DFT results

r2SCAN meta-GGA predicts that NbSi (Pnma) has a volume per atom of 15.4 Å³/atom.

r2SCAN meta-GGA gives a (0 1 0)-oriented surface of Sm2Pt3Ge5 (Ibam) a specific surface energy of 1.05 J/m2.

r2SCAN meta-GGA gives Mn2Al3 (P4132) a total magnetic moment per atom of 0.00 μB per atom.

r2SCAN meta-GGA predicts that the (001) surface of orthorhombic CaHfO3 (Pnma) has an ionization potential (IP) of 6.14 eV.

r2SCAN meta-GGA predicts that MnCo3Ga4 (P4/mmm) has a total magnetic moment per atom of 0.27 μB per atom.

r2SCAN meta-GGA predicts that LiMgAlH6 (P321) has a K_0 of 48 GPa.

r2SCAN+U gives Ni2V4O9 (Cc) an E_form of -2.15 eV/atom.

r2SCAN meta-GGA gives MnFe3 (P4/mmm) a site magnetic moment (max.) of 3.18 μB, a net magnetization of 0.00 T, a spin polarization ratio at the Fermi energy (absolute value) of 0.00 % and a min(E_non-FM) − E_FM of -42 meV per magnetic atom.

HSE06 hybrid DFT predicts that Tl8S3I2 (C2/m) has a computed bandgap of 1.39 eV.

r2SCAN meta-GGA predicts that double perovskite Ba2MgWO6 (Fm-3m) has a K_0 of 135 GPa. In experiments on it, the bulk modulus is 137 GPa (powder, high-pressure equation of state).

HSE06 hybrid DFT predicts that cubic perovskite SrFeO3 has an E_form of -2.05 eV/atom.

HSE06 hybrid DFT gives Y2O3 (R-3c) a computed bandgap of 6.05 eV. In the lab, Y2O3 (Ia-3) shows a band gap of 5.7 eV.

r2SCAN+D4 predicts that C16H10N2 (P21/c) has an E_form of 0.24 eV/atom.

r2SCAN meta-GGA predicts that Pd3Ge (I4/mcm) has a shear modulus of 48 GPa and a modulus of elasticity of 130 GPa.

r2SCAN meta-GGA predicts that Ti2Si (I4/mcm) has a volume per atom of 15.4 Å³/atom.

r2SCAN+U predicts that hollandite RbCr4O8 has a total magnetic moment per atom of 0.69 μB per atom.

r2SCANh gives Ba5Ta4O15 (P-3m1) a total magnetic moment per atom of 0.00 μB per atom.

r2SCAN+rVV10 predicts that BaAgTeF (P4/nmm) has a computed bandgap of 2.09 eV.

HSE06 with independent particles, at 589 nm predicts that Ca2FeAlO5 (Ima2) (wavelength: 589) has a HSE06 refractive index at 589 nm (for photon energies below the direct gap) of 1.90 and a birefringence Δn at 589 nm from the HSE06 band structure (for a photon energy below the direct gap) of 0.103.

r2SCAN meta-GGA predicts that K2Zn3F8 (C2/m) has a total magnetic moment per atom of 0.00 μB per atom.

r2SCAN meta-GGA predicts that YFe8Al4 (I4/mmm) has a K_0 of 121 GPa.

r2SCAN meta-GGA gives orthorhombic LiGaS2 a density of 2.91 g cm⁻³, a decomposition energy (negative if stable) of -103 meV per atom and an E_coh of 3.77 eV/atom. In experiments on it, the density is 2.94 g/cm³ (calculated X-ray density).

r2SCAN meta-GGA gives Ti4In2C (I41/amd) an E_form of -0.52 eV/atom.

r2SCAN meta-GGA gives Nb3N2 (Immm) a K_0 of 277 GPa.

r2SCAN+rVV10 gives BaSnF6 (R-3) a total magnetic moment per atom of 0.00 μB per atom.

r2SCAN meta-GGA gives the (331) surface of Rh7Pt (Fm-3m) a specific surface energy of 2.47 J/m2.

r2SCAN meta-GGA gives InTi4N3 (P63/mmc) an E_form of -1.59 eV/atom.

r2SCAN meta-GGA predicts that Ta2Cr3B4 (C2/m) has a K_0 of 247 GPa.

r2SCAN meta-GGA predicts that ZrNiZn4 (Cmcm) has a total magnetic moment per atom of 0.00 μB per atom.

r2SCAN meta-GGA gives BaBe3O4 (P-62c) a total magnetic moment per atom of 0.00 μB per atom.

r2SCAN meta-GGA predicts that Rb2SnO2 (P212121) has an E_form of -1.52 eV/atom.

r2SCAN meta-GGA gives Na3V3O8 (P-3m1) (remark: the magnetic order is undecided) a total magnetic moment per atom of 0.00 μB per atom.